LaAlSi2 (P-3m1), (0001) surface by r²SCAN → E_surf 0.86 J/m²
ScIn3Se6 (R3) by r²SCAN → theoretical band-gap energy 0.98 eV
Cs3OCl (Pm-3m) by AFQMC on the volume (with the RPA's size correction) → B_AFQMC 19.2 GPa, volume from auxiliary-field quantum Monte Carlo 36.74 Å3/atom, AFQMC volume correction -2.5 % [experiment: Cs3OCl (Pnma): volume 34.30 Å³/atom (diffraction)]
MgInGaO4 (Imma) by r²SCAN → magnetization M 0.00 μ_B/atom
B33 HfNi (Cmcm), (111) surface, no spin by r²SCAN → E_surf 1.97 J/m²
ScFe3Co8Ga4 (R-3m) by r²SCAN → formation energy -0.25 eV/atom
V4AlC3 MAX phase by a learned potential, at 300 K with vibrations, on a structure that the potential relaxed and DFT didn't → mean atomic volume at T = 300 K from a machine-learned force field with lattice vibrations 10.48 Å3/atom
Ag3MnCl6 (P21/c) by HSE (remark: the magnetic order is undecided) → magnetization M 0.40 μ_B/atom
Zr2MnFe3(10-10) slab (P63/mmc) by r²SCAN → E_surf 2.26 J/m²
MgPtO3 (R3c) by r²SCAN → magnetization M 0.00 μ_B/atom
Hg2BeTe3 (Cmc21) by r²SCAN → K0 45 GPa
HfFe6Ga6 (Immm) by r²SCAN → theoretical band-gap energy 0.00 eV
HfZrSeS5 (Pm) by r2SCAN+rVV10 (remark: the crystal is unstable) → energy released on O2 uptake 6.92 eV per molecule
SrIrO4 (C2/c) by HSE → theoretical minimum vertical gap between the valence and conduction bands 1.92 eV
MnP-type IrSi(010) slab by r²SCAN → E_surf 2.04 J/m²
BiScSe3(10-1) slab (P21/m) by r2SCAN+rVV10 → E_surf 0.38 J/m²
CuCdVO4 (Cmcm) by r²SCAN → formation energy -1.79 eV/atom
zinc-blende ZnSe (F-43m) by r²SCAN → density ρ 5.27 g/cm^3, crystal binding energy relative to isolated atoms 2.85 eV/atom [experiment: density 5.26 g/cm³ (300 K), cohesive energy 2.58 eV per atom (bulk 3D crystal)]
Li2BeI4(123) slab (I-4) by r2SCAN+rVV10 → E_surf 0.29 J/m²
Fe9Ti3O16 (P-1) by the RPA on the spins' coupling (on r2SCAN+U's orbitals) → E_AFM − EFM (RPA) -75 meV per magnetic atom
PdSO3 (P21/m) by G0W0 from r2SCAN (with r2SCAN's spin-orbit coupling added) → theoretical lowest direct G₀W₀ quasiparticle gap including SOC 3.36 eV, theoretical G₀W₀+SOC gap difference Eg(direct) − Eg(fundamental) 0.17 eV
B1 HoS by r2SCAN+rVV10 → density ρ 8.05 g/cm^3, N(EF) 0.413 per eV per atom
HfSnO4 (Cmmm) by r²SCAN → formation energy -2.82 eV/atom
Mn3PdN antiperovskite by r²SCAN → K0 135 GPa